Calculated properties

HSE06@PBE run on ordered Mg0.5Cd0.5Sn0.5Ge0.5O3 in R3, rhombohedral, +2% uniaxial deformation along [1-100], cell otherwise fixed finished: calculated min. direct gap = 3.033 eV
PBE+D3(BJ) run on ordered Cd0.5Hg0.5I2 in P-4m2, tetragonal finished: lowest ω_opt(Γ) (< 0 if imaginary) = 16.73 cm⁻¹, orientationally averaged electronic relative permittivity ε_r,∞ = 5.349
optB88-vdW run on Mn2Ni4ZnSi in R-3m, on the lattice of Mn2Ni4HgSi finished: average DOS within approximately ±0.2 eV of the Fermi level = 0.650 states/eV per atom, spin polarization ratio near the Fermi energy = -23.57 %, max. atomic spin moment m_s = 3.358 μB
HSE06 hybrid DFT run on cubic perovskite PbSnO3 in Pm-3m, cubic, relaxed at 4 GPa from Pm-3m finished: calculated min. direct gap = 4.159 eV [lab value: PbSnO3 (Fd-3m) at ambient pressure: band gap 2.8 eV (powder, UV-vis diffuse reflectance)]
SevenNet-l3i5 (machine-learned potential) run on SrBiCuO3 in Cmcm, orthorhombic finished: lowest ω_opt(Γ) (< 0 if imaginary) = -235.1 cm⁻¹
DFT-LDA run on TiSi in Cmmm, orthorhombic finished: mean atomic volume = 13.8 Å3/atom
r2SCAN meta-GGA run on Ca2H3PO6 in P-62m, +3.6% uniaxial strain along [0001] finished: cell parameter a = 6.457 Å, unit-cell edge length c = 3.539 Å, density ρ = 2.731 g cm⁻³, nearest-neighbor distance averaged over all atoms = 1.398 Å, minimum first-shell distance around P = 1.475 Å, longest P bond length in the first coordination shell = 1.475 Å
DFT-LDA run on tetragonal BaTiO3 in P4mm, -1% uniaxial strain along [100] finished: E_strain = 1.071 meV/atom, uniaxial stress (tension positive) = -2.710 GPa
r2SCAN meta-GGA run on BaZrAl4Ge4 in P2/m, monoclinic, under biaxial strain of -1.5% in the (001) plane finished: average DOS within approximately ±0.2 eV of the Fermi level = 0.376 states/eV per atom
DFT (PBEsol) run on Sr2LaTaO6 in P4/mmm, tetragonal finished: heat of formation = -2.83 eV per atom
PBE+D3(BJ) run on ordered AlAs0.5Sb0.5 in P3m1, trigonal finished: m_e* = 0.20 m0
DFT (PBE) run on rock-salt ScSb in Fm-3m finished: DOS(E_F) = 0.174 states/eV per atom, average electron speed at the Fermi level = 6.552 10⁵ m/s, G_VRH = 34.97 GPa, polycrystalline Young's modulus (Hill) = 89.23 GPa, single-crystal elastic constant C11 = 151.6 GPa, single-crystal elastic constant C12 = 23.63 GPa
DFT (PBE) run on NaMnBi in P4/nmm, +1.5% biaxial strain in the (110) plane finished: mean atomic volume = 26.2 Å3/atom
PET-OMat-S (machine-learned potential) run on VSiC2 in Pm, monoclinic finished: mean atomic volume = 11.1 Å3/atom
r2SCAN meta-GGA run on ordered Hf0.25Zr0.75Se2 in P-43m, cubic finished: mean atomic volume = 23.9 Å3/atom
PBE+U run on KSbCrO4 in R-3, rhombohedral finished: heat of formation = -1.98 eV per atom